Benchmark for Cs3TbF6 (Fm-3m)

### Volume
| source | value | notes |
|---|---|---|
| r2SCAN | 24.7 Å³/atom | calculated |
| PET-OMat-S (machine-learned potential) | 25.74 Å³/atom | calculated |
| PBEsol | 24.34 Å³/atom | calculated |
| r²SCAN+rVV10 | 24.07 Å³/atom | calculated |
| expt. | 23.53 Å³/atom | diffraction |

### Lattice constant a
| source | value | notes |
|---|---|---|
| PBEsol | 9.912 Å | calculated |
| expt. | 9.8 Å | diffraction |